Calculated properties

DFT (PBEsol) predicts that ScBi2InO6 (R-3) has a lowest optical-branch frequency at the BZ center (negative for an imaginary mode) of 94.80 1/cm, a mean electronic dielectric constant ε∞ of 5.750, a n_avg (long-wavelength limit, mean over directions) of 2.398 and a birefringence (ne − no) of -0.291.

DFT (PBEsol) gives cubic strontium titanium oxide (-2% strain applied along the [001] axis) (remark: without LO-TO splitting) a highest Γ-point phonon frequency of 577 1/cm. As measured, unstrained SrTiO3 (cubic perovskite, Pm-3m) has a highest zone-centre phonon of 546 cm⁻¹ (earlier experimental reports).

DFT (PBEsol) gives Ge₅Sn (I-4m2) (remark: doubtful) an electronic DOS in a window of about ±0.2 eV centered on the Fermi energy of 0.045 states/eV per atom.

DFT (PBEsol) predicts that t-hafnium dioxide has a static dielectric constant κ of 61.5. As measured, HfO2 (phase not stated) has a static permittivity of 25 (gate dielectric).

SevenNet-l3i5 (machine-learned potential) predicts that SrAl₂HfO₆ (strontium aluminum hafnium oxide) (I-42m) (remark: without LO-TO splitting) has a highest Γ-point phonon frequency of 729 1/cm.

HSE06 hybrid DFT gives lead titanium oxide (R3m) (constrained to the BaTiO₃ lattice) a computed minimum direct band gap of 3.822 eV.

PET-OMAD-S+D3(BJ) (machine-learned potential) gives layered hexagonal scandium mononitride a ΔHf of -2.05 eV/atom. In the lab, ScN (Fm-3m) shows a formation enthalpy of -1.474 eV/atom (single crystal, 298 K).

DFT-LDA predicts that AuSbSe2 (P4mm) has a mean Fermi velocity ⟨vF⟩ of 9.339 10⁵ m/s.

rSCAN predicts that SnWO₅ (tin tungsten oxide) (Pm) (remark: doubtful) has an average electron effective mass of 0.52 m0.

PBE0@PBE gives CdHgS2 (P-4m2) (+2% uniaxial strain along [110], other dimensions held) a computed minimum direct band gap of 1.803 eV.

DFT (PBEsol) predicts that Ba₂VTaO₆ (barium vanadium tantalum oxide) (P4/mmm) has an elastic stiffness c13 of 86.99 GPa, an elastic stiffness c33 of 281.4 GPa, an elastic stiffness c44 of 106.7 GPa and a maximum site-projected spin moment of 1.529 μ_B.

DFT (PBEsol) gives LiPF6 (R-3) (remark: without LO-TO splitting) a highest Γ-point phonon frequency of 799 1/cm.

DFT (PBEsol) gives the Ag-Ni-Sn compound Ag₂NiSn (Pmmn) an electronic DOS in a window of about ±0.2 eV centered on the Fermi energy of 0.423 states/eV per atom.

PBE+D3(BJ) predicts that rhombohedral arsenic(III) iodide (R-3) (constrained to the SbI₃ lattice) (remark: without LO-TO splitting) has a highest Γ-point phonon frequency of 191 1/cm. In experiments on unstrained AsI3 (R-3), the highest zone-centre phonon is 216 cm⁻¹ (solid-state vibrational spectra).

DFT (PBEsol) gives WIn₂B₂ (tungsten indium boride) (Imm2) (constrained to the WAl₂B₂ lattice) (remark: doubtful) an electronic DOS in a window of about ±0.2 eV centered on the Fermi energy of 0.076 states/eV per atom.

DFT (PBEsol) gives HfVN2 (P4/mmm) (spins alternating (110) planes) a magnetization M of 0.00 μ_B/atom.